First-principles data

mBEEF predicts that Ag3POSe3 in Cm (remark: doubtful: it includes the strain energy of another functional's geometry) has a formation energy of -0.43 eV/atom.

DFT (r2SCAN) predicts that NaAlSiS4 in I-4, no. 82 (remark: doubtful) has a mean electron effective mass of 1.06 m_e.

PBEsol+DMFT gives zirconium cobalt silicide (ZrCo2Si2) in I4/mmm, no. 139 a largest lasting moment of a d shell in the paramagnet of 0.117 μB, a largest instantaneous moment of a d shell of 1.351 μB and a mass enhancement of the quasiparticles of 1.212.

DFT (r2SCAN) predicts that Ag3TaSSe3 in R3m (+2% biaxial strain in the (11-20) plane) has a mean electron effective mass of 0.50 m_e.

DFT (r2SCAN) predicts that the Nb-Ti-V compound Nb2Ti3V4 in P-3m1, no. 164 ((0001) in-plane biaxial strain of -1%) has a lattice constant a of 4.622 Å, a lattice constant c of 7.534 Å, a density of 6.353 g/cm³, a mean distance to the nearest neighbour of 2.402 Å, a shortest distance from V to its first shell of neighbours of 2.216 Å and a longest distance from V to its first shell of neighbours of 2.811 Å.

DFT (r2SCAN) gives titanium ruthenium germanide (Ti3Ru4Ge4) in Immm, no. 71 a formation energy of -0.44 eV/atom.

hybrid DFT (HSE06) gives Ga2AlN2P in P63mc (-3% uniaxial strain along [1-100]) a density of states within about 0.4 eV of the Fermi level of 0.033 states/eV per atom.

PET-OMat-S (machine-learned potential) predicts that scandium palladium aluminum germanide (Sc2PdAl4Ge2) in I4/mmm, no. 139 has a volume of 18.2 Å³/atom.

rev-vdW-DF2 predicts that MoGe3S4Se4 in P3m1 has a density of 5.030 g/cm³, a mean distance to the nearest neighbour of 2.493 Å, a lattice constant a of 3.482 Å, a lattice constant c of 23.84 Å and a mean distance from the Ge site to its 6 nearest neighbours of 2.511 Å.

Experiment gives unstrained K2OsBr6 (Fm-3m) a volume of 30.35 Å³/atom (diffraction). DFT (PBEsol) predicts that potassium osmium bromide (K2OsBr6) in Fm-3m, no. 225 ([111] axis strained uniaxially by +2%) has a volume of 29.7 Å³/atom.

DFT (r2SCAN) gives Pt3S3TeSe2 in Cm, no. 8 a density of states within about 0.2 eV of the Fermi level of 0.143 states/eV per atom.

HSE06@PBE predicts that Bi2Sb2SeTe5 in Cm, no. 8 (under +4.5% shear between [100] and [010]) has a theoretical smallest direct gap of 0.463 eV.

DFT (r2SCAN) predicts that CoNiAgAl3 in I4/mmm (I4/mmm order with 100% unlike pairs) has a lattice constant a of 4.038 Å, a lattice constant c of 19.23 Å, a density of 6.492 g/cm³ and a mean distance to the nearest neighbour of 2.509 Å.

Experimentally, Cs2MnBr4 (Pnma) has a volume of 38.27 Å³/atom (diffraction). DFT (PBEsol) gives cesium manganese bromide (Cs2MnBr4) in I4/mmm, no. 139 (remark: not the ground state) a volume of 35.5 Å³/atom.

DFT (r2SCAN) gives VW3O8 in Pmmm a density of states within about 0.4 eV of the Fermi level of 0.409 states/eV per atom.

DFT (PBEsol) predicts that Ca3MgS4 in Cmmm has a formation energy of -2.00 eV/atom.

MACE-MPA-0 (machine-learned potential) predicts that the Nb-W-Mo compound Nb3W3Mo2 in Cmm2, no. 35 (remark: without LO-TO splitting) has a highest zone-center phonon frequency of 230 cm-1.

optB86b-vdW predicts that the U-Sn compound USn in P4/mmm, no. 123 has a volume of 23.6 Å³/atom.

DFT (LDA) gives iron boride (FeB) in Cmcm, no. 63 ([010] axis strained by +1.5%, remaining dimensions unchanged) an orbital moment of the most magnetic element of 0.042 μB.

SCAN+rVV10 gives In4GaP4Bi in R3m, no. 160 ((0001) in-plane biaxial strain of -1%) a density of states within about 0.2 eV of the Fermi level of 0.129 states/eV per atom.

DD-RSH-CAM gives rubidium magnesium silver telluride (RbMgAgTe2) in I-4m2, no. 119 a theoretical smallest direct gap of 2.807 eV.

DFT (r2SCAN) gives potassium palladium sulfide (K2PdS2) in Cmc2_1, no. 36 a theoretical smallest direct gap of 1.760 eV.

DFT (PBEsol) gives Mg5ZnSe3Te3 in P3m1, no. 156 a formation energy of -0.93 eV/atom.

DFT (PBEsol) gives calcium niobium nitride (Ca2NbN3) in C2/c, no. 15 ((010) in-plane biaxial strain of -1%) a mean electron effective mass of 0.99 m_e.